Computed values

Within r2SCAN, MgSn2P2 (space group Cmc21) is found to have a V/N of 25.1 Å³ per atom. Within r2SCAN+D3(BJ), Li₂H₄O₂BrI (space group Pmm2) (-0.5% uniaxial strain along [001]) is found to have a V/N of 13.8 Å³ per atom. Within r2SCAN, rock-salt calcium selenide is found to have a V/N of 26.2 Å³ per atom. MnGe2SeTe2 (space group P3m1) was studied in r2SCAN+rVV10 (remark: not the ground state), where its V/N equals 24.5 Å³ per atom. Mg2TiO4 (space group C2/m) was studied in HSE06, where its V/N equals 11.5 Å³ per atom. Experiment gives LiPdAl2 (Fm-3m) a volume of 13.81 Å³/atom (diffraction). LiPdAl₂ (space group Fm-3m) was studied in r2SCAN+rVV10, where its V/N equals 13.8 Å³ per atom. Mo₃W (space group Fm-3m) was studied in HSE06, where its V/N equals 15.5 Å³ per atom. MgCu₂GeSeTe₃ (space group Cm) was studied in r2SCAN, where its V/N equals 26.9 Å³ per atom. Within N12, Cu₂ZnGeS₃Te (space group Cm) is found to have a V/N of 20.1 Å³ per atom. In experiments on MoS2 (R3m) at ambient pressure, the volume is 17.68 Å³/atom (diffraction). Within PET-MAD-S 1.6+D3(BJ) (machine-learned potential), 3R-MoS2 (space group R3m) (at 1 GPa) is found to have a V/N of 17.4 Å³ per atom. Within PBEsol, NbWCN (space group Pmn21) is found to have a V/N of 10.5 Å³ per atom. ReO3-type CaHfF₆ was studied in SCAN+rVV10, where its V/N equals 18.9 Å³ per atom. In experiments on BN (F-43m) at ambient pressure, the volume is 5.91 Å³/atom (diffraction). boron nitride (space group Fmm2) (at 0.5 GPa) was studied in rev-vdW-DF2, where its V/N equals 8.8 Å³ per atom. GdGa₃O₆ (space group R3) (-1.2% uniaxial strain along [0001]) was studied in PBEsol, where its V/N equals 10.7 Å³ per atom. Fe2CoPd3 (space group P2/m) was studied in EAM (force field), where its V/N equals 13.3 Å³ per atom. Experimentally, SiC (P3m1) has a volume of 10.34 Å³/atom (diffraction). 15R-SiC (space group R3m) was studied in Tersoff (force field), where its V/N equals 10.1 Å³ per atom. TiRh₇ (space group Fm-3m) was studied in r2SCAN+SOC, where its V/N equals 13.8 Å³ per atom. GeSi₄C₄Sn (space group I-4) was studied in mBEEF, where its V/N equals 13.0 Å³ per atom. Hf₂SeS₃ (space group P-3m1) was studied in rVV10, where its V/N equals 23.6 Å³ per atom. Within PET-OMat-S (machine-learned potential), LiAu₅Al (space group P4/mmm) is found to have a V/N of 17.7 Å³ per atom. Hf₂TiAl (space group P4/mmm) was studied in PBEsol, where its V/N equals 18.5 Å³ per atom. Within rVV10, GaSb₃Se₄Te₂ (space group R3m) (+1.6% biaxial strain in the (0001) plane) is found to have a V/N of 28.9 Å³ per atom. In the lab, unstrained BaSi2 (Pnma) shows a volume of 29.03 Å³/atom (diffraction). Within r2SCAN, orthorhombic barium disilicide (space group Pnma) (+1.6% biaxial strain in the (010) plane) is found to have a V/N of 30.2 Å³ per atom. Ca₆Ge₂O (space group Fm-3m) was studied in SevenNet-l3i5 (machine-learned potential), where its V/N equals 24.9 Å³ per atom. Mg₂Zn₂HfSnO₈ (space group C2/m) was studied in HSE06, where its V/N equals 11.6 Å³ per atom. TlLiCu₂Br₄ (space group I222) was studied in HSE06, where its V/N equals 29.7 Å³ per atom. Within HSEsol, Sn7Si (space group R3m) (+1.5% biaxial strain in the (11-20) plane) is found to have a V/N of 32.8 Å³ per atom. Within rVV10, aluminum sulfide (space group C2/m) (-2% biaxial strain in the (001) plane) is found to have a V/N of 22.1 Å³ per atom. Within HSE06, PtPd₂ (space group P-3m1) (+1% biaxial strain in the (0001) plane) is found to have a V/N of 15.0 Å³ per atom. Within PBEsol+D3, Ga₂AlNP₂ (space group P3m1) (+2% biaxial strain in the (0001) plane) is found to have a V/N of 17.6 Å³ per atom. Within r2SCAN, Zr3TiZn2N2 (space group Pm) is found to have a V/N of 15.2 Å³ per atom. ZrNbMo₂Ge₂ (space group P4mm) was studied in r2SCAN+SOC, where its V/N equals 16.9 Å³ per atom.